Q: What does hybrid DFT (HSE06) give for Al8Fe4Hf (I4/mmm) (at p = 2.5 GPa)?
A: The calculated electronic band gap is 0.00 eV.

Q: What does DFT (PBEsol) give for Au2In2Bi (P-3m1)?
A: The calculated electronic band gap is 0.00 eV.

Q: What does SCAN0 give for CCl6Ga4O (R3m)?
A: The calculated electronic band gap is 4.59 eV.

Task: estimate the r2SCAN-L result for Au2TiZn (P4/mmm).
Answer: calculated electronic band gap 0.00 eV

In experiments on unstrained SrSnO3 (perovskite, Pnma), the optical gap is 4.06 eV.
Q: What does hybrid DFT (HSE06) give for cubic strontium stannate (biaxial ε_∥ = +1.5%, (111) plane) (remark: doubtful: two programs disagree under PBEsol)?
A: The calculated electronic band gap is 2.85 eV.

Task: estimate the PBEsol+D3(BJ) result for In2AlGaS4 (C2) (at 4 GPa).
Answer: calculated electronic band gap 0.00 eV

As measured, YNbO4 (monoclinic fergusonite, C2/c) at ambient pressure has a band gap of 4.56 eV (powder, 300 K, diffuse reflectance).
Task: estimate the hybrid DFT (HSE06) result for tetragonal YNbO4 (I41/a) (at 6 GPa).
Answer: calculated electronic band gap 5.57 eV

Task: estimate the WC result for LuZn2 (P6/mmm).
Answer: calculated electronic band gap 0.00 eV